Simulation summary

Calculations on CuF6V (R-3) with PBEsol yield a theoretical band gap of 0.3 eV.
With LC-ωPBE, we obtain for Hf2Sn3S2Se8 (P3m1) a theoretical band gap of 5.9 eV.
With PBEsol, we obtain for AgCl3Na2 (P-3m1) a theoretical band gap of 2.7 eV.
Calculations on BaCaO6Ti2 (Pmm2) ((100) plane strained biaxially by +1.2%) with HSE06 yield a theoretical band gap of 3.9 eV.
Calculations on Ag9Au2Mn (P4/mmm) with revTPSS yield a theoretical band gap of 0.0 eV.
Calculations on Sn2GeSi5 (Ima2) with HSE12 yield a theoretical band gap of 0.9 eV.
Calculations on Mg4Sc6HfZr (I4/mmm) (+1% biaxial strain in the (001) plane) with HSE06 yield a theoretical band gap of 0.0 eV.
Calculations on AgAs2CuGa4Te4 (C222) with HSE06 yield a theoretical band gap of 0.7 eV.
With PBEsol, we obtain for Zr3NiGe2Si2 (Pmm2) a theoretical band gap of 0.0 eV.
Calculations on IrRuY (Imma) with SCAN yield a theoretical band gap of 0.0 eV.
Calculations on Ge2LaTa2 (I4/mmm) ((100) plane strained biaxially by +1.5%) with r2SCAN yield a theoretical band gap of 0.0 eV.
Calculations on MoReS4 (P2_1/m) (under an applied pressure of 8 GPa) with rev-vdW-DF2 yield a theoretical band gap of 0.0 eV.
Calculations on C7H8Cl2O4 (C2) with rev-vdW-DF2 yield a theoretical band gap of 3.5 eV.
With rSCAN, we obtain for CdPbS2 (P3m1) (fixed PbCdSe2 cell) a theoretical band gap of 1.6 eV.
With AM05, we obtain for Co2Hf3Ni3 (P-62m) a theoretical band gap of 0.0 eV.
With PBEsol, we obtain for Nb5WCo4 (P4/mmm) (+1.5% uniaxial strain along [001]) a theoretical band gap of 0.0 eV.
Calculations on pyrite-type magnesium peroxide with HSE06 yield a theoretical band gap of 6.5 eV. In experiments on MgO2 (Pa-3), the optical gap is 4.41 eV (nanostructure, UV-Vis absorption).
Calculations on S7SnY4 (P-3m1) (under an applied pressure of 1.5 GPa) with HSE06 yield a theoretical band gap of 2.0 eV.
Calculations on FI3Sn (Pnma) (under an applied pressure of 4.5 GPa) with HSE06+D3(BJ) yield a theoretical band gap of 1.0 eV.
With HISS, we obtain for AuV2 (C2/m) ((100) plane strained biaxially by +0.5%) a theoretical band gap of 0.0 eV.
With BEEF-vdW, we obtain for AgNi2Sc4Zn (R-3m) a theoretical band gap of 0.0 eV.
Calculations on C7H8S (P2_1) ((010) plane strained biaxially by +3.6%) with SCC-DFTB+LJ (tight binding) yield a theoretical band gap of 4.3 eV.
With r²SCAN+D3(BJ), we obtain for C16H12Te2 (P2_1) a theoretical band gap of 2.2 eV.
Calculations on ClCsF (I4/mmm) with PBEsol yield a theoretical band gap of 3.2 eV.
Calculations on Sn4H8N2S2 (C2/c) (+2% biaxial strain in the (001) plane, other dimensions held) with HSE06 yield a theoretical band gap of 2.6 eV.
With HSE06, we obtain for Au10Co2InSn3 (Cm) (AFM, alternating (110) planes) a theoretical band gap of 0.0 eV.
With HSE06, we obtain for BaNiPb2 (Cmcm) (uniaxial [100] strain of +1%, laterally clamped) a theoretical band gap of 0.0 eV.
Calculations on Ba2PbTe3 (P-3m1) ((0001) plane strained biaxially by -2%) with PBE0-1/3 yield a theoretical band gap of 3.4 eV.
With DD-RSH-CAM, we obtain for CaGe2MgP4 (I-4) a theoretical band gap of 1.7 eV.
With OFR2, we obtain for Ni2O6TaV (R3) a theoretical band gap of 0.5 eV.
Calculations on Pd3V (P6_3/mmc) ((0001) plane strained biaxially by -0.75%) with PBEsol yield a theoretical band gap of 0.0 eV.
Calculations on Ag4AlGa3S8 (C2) with N12-SX yield a theoretical band gap of 2.5 eV.